DFT results

- PuGe₂ (P6/mmm, no. 191): DFT-LDA (remark: not the ground state) average volume per atom 19.5 Å³/atom; vs measured: PuGe2 (I41/amd): volume 19.36 Å³/atom (diffraction)
- VCsAs₂Se₇ (C2, no. 5): DFT (PBEsol) ρ 4.606 g cm⁻³, ⟨dNN⟩ 2.528 Å, lattice constant a 9.503 Å, length of lattice vector b 9.656 Å, c-axis length 7.142 Å, ∠(a, c) of the conventional cell 102.7 deg
- Cd6ZrO8 (Fm-3m), at 2 GPa: DFT (PBEsol) average volume per atom 13.6 Å³/atom
- HfZnO₃ (R3c, no. 161): DFT (r2SCAN) average electron effective mass 0.41 m_e
- Hf₄Se₅S₃ (Pm, no. 6): optB86b-vdW calculated bandgap 0.47 eV
- VBiSe₄ (Pnna, no. 52), constrained to the BiTaSe₄ lattice: hybrid DFT (HSE06) largest single-site spin moment (m_max) 1.707 μB
- ZnAu₅Ag₄ (P2/m, no. 10): HSEsol electronic density of states near the Fermi level (within about 0.2 eV) 0.238 states/eV per atom
- NbZr2Ru4Ge2Si2 (Immm): DFT (PBEsol) average volume per atom 15.5 Å³/atom